Experimentally, MoSe2 (P63/mmc) has a bulk modulus of 45.7 GPa (2H, high-pressure X-ray diffraction). At the r2SCAN+D3 level, 2H-molybdenum diselenide (P63/mmc) shows an incompressibility of 52 GPa.
Experiment gives Be3Mn4Si3O12S (P-43n) a bulk modulus of 111 GPa (helvite, single crystal, single-crystal compression). According to r2SCAN, helvine (Be3Mn4Si3O12S) has an incompressibility of 122 GPa.
Experimentally, SrGeO3 (Pm-3m) has a bulk modulus of 194 GPa (powder X-ray diffraction in a diamond anvil cell). At the revPBE+D3 level, cubic strontium germanate (SrGeO3) (Pm-3m) shows an incompressibility of 166 GPa.
Experiment gives Ca2N (R-3m) a bulk modulus of 45 GPa (synchrotron powder XRD in a diamond-anvil cell at room temperature). According to HSE06+D3, Reuss's bound, as under hydrostatic pressure, rhombohedral dicalcium nitride (Ca2N) (R-3m) has an incompressibility of 38 GPa.
At the r2SCAN+U level, V6O13 (C2/m) shows an incompressibility of 177 GPa.
Measurements on B4C (R-3m) find a bulk modulus of 240 GPa (ceramic, 298 K, sample density 2514 kg/m3, ultrasonic). At the r2SCAN+rVV10 level, B4C (Cm) shows an incompressibility of 248 GPa.
According to r2SCAN, tetragonal barium manganese phosphide BaMn2P2 (I4/mmm) has an incompressibility of 56 GPa.
According to rVV10, hexagonal rhenium tetraboride (ReB4) (P63/mmc) has an incompressibility of 303 GPa.
Experiment gives Ni2SiO4 (Fd-3m) a bulk modulus of 216 GPa (γ (spinel), adiabatic, ultrasonic). According to HSE06+D3, gamma-nickel orthosilicate (remark: D3 may have made this false) has an incompressibility of 244 GPa.
Experimentally, As4S3 (Pnma) has a bulk modulus of 17 GPa (dimorphite, isothermal, static compression). According to r2SCAN, dimorphite (tetraarsenic trisulfide) (Pnma) has an incompressibility of 6 GPa.
As measured, BeO (P63mc) has a bulk modulus of 220 GPa (room temperature or extrapolated to static limit). According to PBE0, wurtzite beryllium oxide has an incompressibility of 228 GPa.
In experiments on CoSb3 (Im-3), the bulk modulus is 84 GPa (skutterudite). At the rev-vdW-DF2 level, cobalt triantimonide skutterudite shows an incompressibility of 88 GPa.
When CeRhAs (Pnma) is measured, the bulk modulus is 70 GPa (250 K, synchrotron powder XRD in a diamond anvil cell to 2.5 GPa). According to revPBE+D3, Reuss's bound, as under hydrostatic pressure, orthorhombic cerium rhodium arsenide CeRhAs (Pnma) has an incompressibility of 124 GPa.
Experimentally, CoCO3 (R-3c) has a bulk modulus of 125 GPa (calcite structure, powder, 300 K, high-pressure energy-dispersive XRD). At the r2SCAN0, Reuss's bound, as under hydrostatic pressure level, spherocobaltite (cobalt carbonate) shows an incompressibility of 135 GPa.
Experiment gives CaSe (Fm-3m) a bulk modulus of 52 GPa (298 K, isothermal). According to optB86b-vdW, rocksalt calcium selenide (Fm-3m) has an incompressibility of 52 GPa.
In the lab, Ba4Ru3O10 (Cmce) shows a bulk modulus of 113.3 GPa (X-ray diffraction to 5.4 GPa). According to r2SCAN+D3, orthorhombic barium ruthenium oxide Ba4Ru3O10 (Cmce) has an incompressibility of 112 GPa.